DFT results

DFT (PBEsol) gives Gd2Cu2In in P4/mbm a unit-cell edge length a of 7.438 Å, a unit-cell edge length c of 3.761 Å, a calculated density of 8.881 g/cm³ and an avg. NN distance r_NN of 2.748 Å. As measured, it has a = 7.523, c = 3.81 Å (polycrystal, powder X-ray diffraction).

r2SCAN meta-GGA gives Ba2IrAu in #160 (-1.2% isotropic strain within the (0001) plane) a unit-cell edge length a of 4.541 Å, a unit-cell edge length c of 25.59 Å, a calculated density of 7.236 g/cm³, an avg. NN distance r_NN of 2.981 Å, a shortest Au–neighbor distance in the first coordination shell of 2.622 Å and a d_max from Au to its first coordination shell of 2.622 Å.

r2SCAN meta-GGA predicts that Ba4Hf3S10 in I4/mmm has a unit-cell edge length a of 4.973 Å, a unit-cell edge length c of 35.57 Å, a calculated density of 5.306 g/cm³, an avg. NN distance r_NN of 2.677 Å, a shortest Ba–neighbor distance in the first coordination shell of 3.119 Å and a d_max from Ba to its first coordination shell of 3.548 Å.

HSE06 hybrid DFT predicts that InGa2Al3As6 in P3m1 (+1.6% uniaxial strain along [11-20]) has a unit-cell edge length a of 4.052 Å, a unit-cell edge length c of 19.99 Å, a calculated density of 4.542 g/cm³, an avg. NN distance r_NN of 2.475 Å, a shortest As–neighbor distance in the first coordination shell of 2.451 Å and a d_max from As to its first coordination shell of 2.636 Å.

PBE+U predicts that Cs2CrO3 in #64 has a unit-cell edge length a of 6.063 Å, a b lattice parameter of 12.84 Å and a unit-cell edge length c of 14.19 Å.

r2SCAN meta-GGA predicts that Zr3W2 in #139 (uniaxially strained by +0.8% along [001]) has a unit-cell edge length a of 3.375 Å, a unit-cell edge length c of 17.42 Å, a calculated density of 10.73 g/cm³, an avg. NN distance r_NN of 2.853 Å, a shortest W–neighbor distance in the first coordination shell of 2.828 Å and a d_max from W to its first coordination shell of 2.954 Å.

HSE06+D3 gives Sc2H2FBr3 in #156 a unit-cell edge length a of 3.496 Å, a unit-cell edge length c of 13.09 Å, a calculated density of 4.203 g/cm³, an avg. NN distance r_NN of 2.324 Å, a shortest Br–neighbor distance in the first coordination shell of 2.737 Å and a d_max from Br to its first coordination shell of 2.994 Å.

r2SCAN meta-GGA predicts that TiCu2Ga5 in I4/mmm has a unit-cell edge length a of 3.834 Å, a unit-cell edge length c of 15.62 Å, a calculated density of 7.575 g/cm³, an avg. NN distance r_NN of 2.618 Å, a shortest Cu–neighbor distance in the first coordination shell of 2.588 Å and a d_max from Cu to its first coordination shell of 2.713 Å.

r2SCAN meta-GGA gives Ir2NiCuAl2 in #99 a unit-cell edge length a of 2.970 Å, a unit-cell edge length c of 17.28 Å, a calculated density of 12.22 g/cm³, an avg. NN distance r_NN of 2.519 Å, a shortest Ni–neighbor distance in the first coordination shell of 2.455 Å and a d_max from Ni to its first coordination shell of 2.970 Å.

HSE06 hybrid DFT gives InGaS3 in P61 (+2% biaxial strain in the (0001) plane) a unit-cell edge length a of 6.927 Å, a unit-cell edge length c of 17.93 Å, a calculated density of 3.755 g/cm³, an avg. NN distance r_NN of 2.322 Å, a shortest In–neighbor distance in the first coordination shell of 2.513 Å and a d_max from In to its first coordination shell of 2.670 Å. As measured, unstrained InGaS3 (hexagonal, P65) has a = 6.6, c = 17.9 Å (single crystal, 100 K, single-crystal X-ray diffraction).

r2SCAN meta-GGA predicts that Hf2ZrVN4 in Pmmm (at 3 GPa) has a unit-cell edge length a of 3.183 Å, a b lattice parameter of 4.470 Å, a unit-cell edge length c of 6.268 Å, a calculated density of 10.34 g/cm³, an avg. NN distance r_NN of 2.210 Å and a shortest V–neighbor distance in the first coordination shell of 2.200 Å.

DFT (PBEsol) gives FeCoNi2B4 in #6 a unit-cell edge length a of 3.891 Å, a b lattice parameter of 2.986 Å, a unit-cell edge length c of 5.300 Å, a calculated density of 7.429 g/cm³, an avg. NN distance r_NN of 1.943 Å and a β angle of the conventional unit cell of 90.90 degrees.

DFT (PBEsol) gives BaCeCo2O6 in #123 a unit-cell edge length a of 3.811 Å, a unit-cell edge length c of 7.521 Å, a calculated density of 7.467 g/cm³, an avg. NN distance r_NN of 2.039 Å, a shortest O–neighbor distance in the first coordination shell of 1.870 Å and a d_max from O to its first coordination shell of 1.919 Å.

DFT (PBEsol) gives TiMoCo3Pt3 in #115 (-2.25% isotropic strain within the (001) plane) a unit-cell edge length a of 3.653 Å, a unit-cell edge length c of 7.761 Å, a calculated density of 14.53 g/cm³, an avg. NN distance r_NN of 2.586 Å, a shortest Pt–neighbor distance in the first coordination shell of 2.583 Å and a d_max from Pt to its first coordination shell of 2.738 Å.

HSE06 hybrid DFT gives Cs4Au2PBi in #38 a unit-cell edge length a of 7.216 Å, a b lattice parameter of 11.50 Å, a unit-cell edge length c of 7.842 Å, a calculated density of 5.949 g/cm³ and an avg. NN distance r_NN of 3.087 Å.

HSE06 hybrid DFT predicts that Rb3Cs3Cd6AsP5 in #157 has a unit-cell edge length a of 7.718 Å, a unit-cell edge length c of 11.21 Å, a calculated density of 4.476 g/cm³, an avg. NN distance r_NN of 2.968 Å, a shortest Cs–neighbor distance in the first coordination shell of 3.853 Å and a d_max from Cs to its first coordination shell of 3.917 Å.

HSE06 hybrid DFT gives 6H-zinc sulphide (uniaxially strained by +3% along [11-20]) a unit-cell edge length a of 3.826 Å, a unit-cell edge length c of 18.69 Å, a calculated density of 4.017 g/cm³, an avg. NN distance r_NN of 2.348 Å, a shortest S–neighbor distance in the first coordination shell of 2.348 Å and a d_max from S to its first coordination shell of 2.366 Å. As measured, unstrained ZnS (6H, P63mc) has a = 3.821, c = 18.73 Å and a density of 4.099 g/cm³.

r2SCAN meta-GGA predicts that La8Pd2Se2S3O in C2/m has a unit-cell edge length a of 14.56 Å, a b lattice parameter of 8.215 Å, a unit-cell edge length c of 8.400 Å, a calculated density of 6.385 g/cm³, an avg. NN distance r_NN of 2.868 Å and a β angle of the conventional unit cell of 124.4 degrees.

r2SCAN meta-GGA predicts that In3AlP3Sb in Pm has a unit-cell edge length a of 7.287 Å, a b lattice parameter of 4.200 Å, a unit-cell edge length c of 7.335 Å, a calculated density of 4.594 g/cm³, an avg. NN distance r_NN of 2.510 Å and a β angle of the conventional unit cell of 109.3 degrees.

DFT (PBEsol) gives ordered In0.5Ga0.5P0.75Sb0.25 in #8 (+3% isotropic strain within the (010) plane) a unit-cell edge length a of 14.17 Å, a b lattice parameter of 4.008 Å, a unit-cell edge length c of 7.359 Å, a calculated density of 4.709 g/cm³, an avg. NN distance r_NN of 2.499 Å and a shortest In–neighbor distance in the first coordination shell of 2.527 Å.

HSE06 hybrid DFT predicts that ordered Ba1.5Sr0.5GeO3 in #164 has a unit-cell edge length a of 6.067 Å, a unit-cell edge length c of 7.008 Å, a calculated density of 5.508 g/cm³, an avg. NN distance r_NN of 2.145 Å, a shortest O–neighbor distance in the first coordination shell of 1.839 Å and a d_max from O to its first coordination shell of 1.839 Å.

r2SCAN meta-GGA predicts that TiNb4 in #87 (pressure: 3 GPa) has a unit-cell edge length a of 7.298 Å, a unit-cell edge length c of 3.281 Å, a calculated density of 7.971 g/cm³, an avg. NN distance r_NN of 2.793 Å, a shortest Ti–neighbor distance in the first coordination shell of 2.869 Å and a d_max from Ti to its first coordination shell of 3.281 Å.

HSE06 hybrid DFT gives CsNbN2 in #227 a unit-cell edge length a of 8.858 Å, a calculated density of 4.851 g/cm³ and an avg. NN distance r_NN of 2.357 Å. In experiments on it, a = 8.74 Å (single crystal, single-crystal X-ray diffraction).

rVV10 gives C13H12N2O2 in #2 a unit-cell edge length a of 6.448 Å, a b lattice parameter of 8.817 Å, a unit-cell edge length c of 10.62 Å, a calculated density of 1.434 g/cm³, an avg. NN distance r_NN of 1.159 Å and a shortest H–neighbor distance in the first coordination shell of 1.088 Å. In the lab, it shows a = 6.737, b = 9.515, c = 10.495 Å (single crystal, 298 K, single-crystal X-ray diffraction, on the paper's own axes).

r2SCAN meta-GGA gives Hf3Ti3CoSeS in P-6 a unit-cell edge length a of 7.034 Å, a unit-cell edge length c of 3.429 Å, a calculated density of 9.596 g/cm³, an avg. NN distance r_NN of 2.570 Å, a shortest Se–neighbor distance in the first coordination shell of 2.733 Å and a d_max from Se to its first coordination shell of 2.781 Å.

HSE06 hybrid DFT predicts that ordered Sn1.5Si1.5N4 in #5 (uniaxially strained by +0.5% along [001]) has a unit-cell edge length a of 9.701 Å, a b lattice parameter of 7.000 Å, a unit-cell edge length c of 6.787 Å, a calculated density of 5.461 g/cm³, an avg. NN distance r_NN of 1.795 Å and a shortest Si–neighbor distance in the first coordination shell of 1.702 Å.

r2SCAN meta-GGA predicts that In3Ga4Sb3As4 in R3m has a unit-cell edge length a of 4.284 Å, a unit-cell edge length c of 73.68 Å, a calculated density of 5.481 g/cm³, an avg. NN distance r_NN of 2.568 Å, a shortest In–neighbor distance in the first coordination shell of 2.629 Å and a d_max from In to its first coordination shell of 2.844 Å.

r2SCAN meta-GGA predicts that Rh4Ni3PtGe4 in P-43m has a unit-cell edge length a of 5.616 Å, a calculated density of 10.06 g/cm³, an avg. NN distance r_NN of 2.417 Å, a shortest Pt–neighbor distance in the first coordination shell of 2.475 Å and a d_max from Pt to its first coordination shell of 2.475 Å.

r2SCAN meta-GGA predicts that CoCuAl4O8 in #216 has a unit-cell edge length a of 8.082 Å, a calculated density of 4.510 g/cm³ and an avg. NN distance r_NN of 1.915 Å.

DFT (PBEsol) gives BaSr2FeO5 in #71 (ferromagnetic order) a unit-cell edge length a of 3.806 Å, a b lattice parameter of 5.841 Å, a unit-cell edge length c of 11.49 Å, a calculated density of 5.829 g/cm³ and an avg. NN distance r_NN of 2.141 Å.

r²SCAN+D3(BJ) predicts that AgSb2Te4 in #166 has a unit-cell edge length a of 4.222 Å, a unit-cell edge length c of 40.45 Å, a calculated density of 6.874 g/cm³ and an avg. NN distance r_NN of 2.968 Å.

r²SCAN+D3(BJ) predicts that NbMoSe4 in #164 has a unit-cell edge length a of 3.379 Å, a unit-cell edge length c of 25.80 Å, a calculated density of 6.568 g/cm³, an avg. NN distance r_NN of 2.561 Å, a shortest Mo–neighbor distance in the first coordination shell of 2.542 Å and a d_max from Mo to its first coordination shell of 2.543 Å.